BiAlTe (R-3m) by r2SCAN+D4 => computed least direct gap 0.60 eV
Ca3Mg3Pd2Pt (P-62m) by r2SCAN => volume 22.1 Å³ per atom
LaCuSn2 (Cmcm) by r2SCAN => magnetic moment 0.00 μB per atom
monoclinic yttrium oxytungstate by HSE06 => volume 12.4 Å³ per atom; vs expt.: Y2WO6 (P212121): volume = 12.98 Å³/atom (diffraction)
Ba(IO3)2 (Cm) by at 0 K, r2SCAN+rVV10 => largest clamped Pockels coefficient r 17.56 pm/V, largest clamped n³r 115.8 pm/V, clamped n³r over the permittivity along the field in the best direction 14.23 pm/V
GeIBr (Pmmn) by HSE06 => computed least direct gap 2.11 eV
PdSeIBr (P-1) by r2SCAN+rVV10 => volume 27.6 Å³ per atom
Na5LuMo4O16 (I41/a) by r2SCAN, of the electrons alone, at long wavelengths => refractive index 1.780, birefringence 0.015
KZnAlAs2 (P3m1) by r2SCAN => computed band gap 0.57 eV
LaIn3Te4 (Pm-3m) by anisotropic Eliashberg theory in PBEsol => superconducting temperature by anisotropic Eliashberg theory 1.7 K
TlAu3S2 (P-3m1) by r2SCAN+rVV10 => formation energy -0.13 eV per atom
Ga(NH3)I3 (R3) by r2SCAN+D4 => computed band gap 2.99 eV